Computed values

When Al$_{4}$CoPt (#123) is calculated with DFT (r2SCAN), the frequency of the lowest Γ-point optical mode (negative values denote imaginary frequencies) is 112.1 cm-1.
When a nanosheet of BiSbSe$_{2}$Te (ε$_{biax}$ = -1% in plane) is calculated with PET-OMat-S (machine-learned potential), the frequency of the lowest Γ-point optical mode (negative values denote imaginary frequencies) is 43.24 cm-1.
We ran r²SCAN+D3(BJ) on Bi$_{2}$S$_{3}$ (#166) (-0.75% isotropic strain within the (0001) plane) and found that its frequency of the lowest Γ-point optical mode (negative values denote imaginary frequencies) is 41.89 cm-1.
We ran DFT (r2SCAN) on InNa3Se2 (Pmmm) and found that its frequency of the lowest Γ-point optical mode (negative values denote imaginary frequencies) is -140.5 cm-1.
When Ru2IrCo (P3m1) is calculated with MACE-MPA-0 (machine-learned potential), the frequency of the lowest Γ-point optical mode (negative values denote imaginary frequencies) is 38.66 cm-1.
When CdZnS2 (R3m) (-0.5% biaxial strain in the (10-10) plane) is calculated with Stillinger-Weber (force field), the frequency of the lowest Γ-point optical mode (negative values denote imaginary frequencies) is 101.2 cm-1.
When MgAl (R-3m) is calculated with DFT (PBE), the frequency of the lowest Γ-point optical mode (negative values denote imaginary frequencies) is 143.1 cm-1.
We ran PET-MAD-S 1.6 (machine-learned potential) on WSiC$_{2}$ (#160) and found that its frequency of the lowest Γ-point optical mode (negative values denote imaginary frequencies) is 174.6 cm-1.
We ran PET-MAD-S 1.6 (machine-learned potential) on ordered Si$_{0.5}$Ge$_{0.5}$ (#40) (+0.8% strain applied along the [100] axis) and found that its frequency of the lowest Γ-point optical mode (negative values denote imaginary frequencies) is 76.24 cm-1.
When L12 Ni$_{3}$Pt (#221) (at 2 GPa) is calculated with DFT (PBE), the frequency of the lowest Γ-point optical mode (negative values denote imaginary frequencies) is 153.1 cm-1.
When NbHf$_{3}$O$_{8}$ (#221) is calculated with MACE-MPA-0 (machine-learned potential), the frequency of the lowest Γ-point optical mode (negative values denote imaginary frequencies) is -228.7 cm-1.
In the lab, TaLiO3 (R3c) shows an electronic permittivity of 4.53 (single crystal, along c, 300 K, infrared reflectivity fit), a refractive index of 2.176 (single crystal, n0) and a size of the birefringence of 0.002 (stoichiometric, negative sign). We ran DFT (PBEsol) on ferroelectric TaLiO$_{3}$ (#161) and found that its frequency of the lowest Γ-point optical mode (negative values denote imaginary frequencies) is 140.6 cm-1, its average electronic part of the relative permittivity is 5.189, its directionally averaged long-wavelength refractive index is 2.278 and its linear birefringence (e-ray index minus o-ray index) is 0.033.
When InGaPSb (Pmm2) is calculated with DFT (r2SCAN), the frequency of the lowest Γ-point optical mode (negative values denote imaginary frequencies) is 62.27 cm-1.
We ran DFT (PBE) on Ta$_{2}$HfC$_{3}$ (#139) and found that its frequency of the lowest Γ-point optical mode (negative values denote imaginary frequencies) is 136.6 cm-1.
We ran DFT (PBE) on a nanosheet of CdSe and found that its frequency of the lowest Γ-point optical mode (negative values denote imaginary frequencies) is 50.94 cm-1.
Experiment gives SiO2 (P41212) an electronic permittivity of 2.2 (along c), a refractive index of 1.49 (cristobalite, at 589 nm, average index) and a size of the birefringence of 0.003 (α-cristobalite, at 589 nm, approximate value). When low cristobalite (SiO$_{2}$) is calculated with DFT (PBEsol), the frequency of the lowest Γ-point optical mode (negative values denote imaginary frequencies) is 43.92 cm-1, the average electronic part of the relative permittivity is 2.252, the directionally averaged long-wavelength refractive index is 1.501 and the linear birefringence (e-ray index minus o-ray index) is -0.007.
When Cu$_{3}$TeS$_{3}$Cl (#160) is calculated with DFT (PBE), the frequency of the lowest Γ-point optical mode (negative values denote imaginary frequencies) is 54.18 cm-1.
When In$_{2}$NP (#156) is calculated with DFT (r2SCAN), the frequency of the lowest Γ-point optical mode (negative values denote imaginary frequencies) is 61.96 cm-1.
When Ni$_{6}$CoPt (#123) is calculated with SevenNet-l3i5 (machine-learned potential), the frequency of the lowest Γ-point optical mode (negative values denote imaginary frequencies) is 106.9 cm-1.
We ran PBEsol+D3(BJ) on ordered MgS$_{0.5}$Te$_{0.5}$ (#186) and found that its frequency of the lowest Γ-point optical mode (negative values denote imaginary frequencies) is 36.95 cm-1.
When ordered CdS$_{0.5}$Se$_{0.5}$ (#115) (+2% strain applied along the [100] axis) is calculated with PBEsol+D3, the frequency of the lowest Γ-point optical mode (negative values denote imaginary frequencies) is 41.81 cm-1.
We ran rVV10 on ScGe$_{2}$SbS$_{5}$ (#156) and found that its frequency of the lowest Γ-point optical mode (negative values denote imaginary frequencies) is -41.70 cm-1.
We ran DFT (LDA) on Mg2ZnO3 (P-3m1) (+1% biaxial strain in the (0001) plane) and found that its frequency of the lowest Γ-point optical mode (negative values denote imaginary frequencies) is 145.4 cm-1.
When TaPb$_{2}$ScO$_{6}$ (#38) (-1% strain applied along the [001] axis) is calculated with DFT (PBEsol), the frequency of the lowest Γ-point optical mode (negative values denote imaginary frequencies) is 42.23 cm-1.
We ran DFT (LDA) on PtS$_{2}$ (#164) (+0.8% isotropic strain within the (0001) plane) and found that its frequency of the lowest Γ-point optical mode (negative values denote imaginary frequencies) is 291.0 cm-1.
When SrN$_{2}$ (#139) is calculated with PET-MAD-S 1.6 (machine-learned potential), the frequency of the lowest Γ-point optical mode (negative values denote imaginary frequencies) is 231.3 cm-1.
When cubic TiSrO$_{3}$ (+1% strain applied along the [001] axis) is calculated with vdW-DF, the frequency of the lowest Γ-point optical mode (negative values denote imaginary frequencies) is -208.2 cm-1.
When CdSrBaO$_{3}$ (#44) is calculated with CHGNet 0.3.0 (machine-learned potential), the frequency of the lowest Γ-point optical mode (negative values denote imaginary frequencies) is -113.4 cm-1.
When HfAl$_{2}$SrO$_{6}$ (#155) is calculated with MACE-MPA-0+D3(BJ) (machine-learned potential), the frequency of the lowest Γ-point optical mode (negative values denote imaginary frequencies) is -231.1 cm-1.
Measurements on unstrained LiF (Fm-3m) find an electronic permittivity of 1.92 and a refractive index of 1.392 (at 632.8 nm). When rock-salt LiF (under uniaxial strain of +1.6% in the [001] direction, other dimensions fixed) is calculated with DFT (PBEsol), the frequency of the lowest Γ-point optical mode (negative values denote imaginary frequencies) is 259.5 cm-1, the average electronic part of the relative permittivity is 2.078, the directionally averaged long-wavelength refractive index is 1.442 and the linear birefringence (e-ray index minus o-ray index) is 0.003.
We ran DFT (PBEsol) on TiSiN$_{2}$O (#9) (+2.4% isotropic strain within the (001) plane) and found that its frequency of the lowest Γ-point optical mode (negative values denote imaginary frequencies) is 162.0 cm-1.
We ran DFT (LDA) on ordered Zr$_{0.5}$Ti$_{0.5}$S$_{2}$ (#164) and found that its frequency of the lowest Γ-point optical mode (negative values denote imaginary frequencies) is 42.04 cm-1.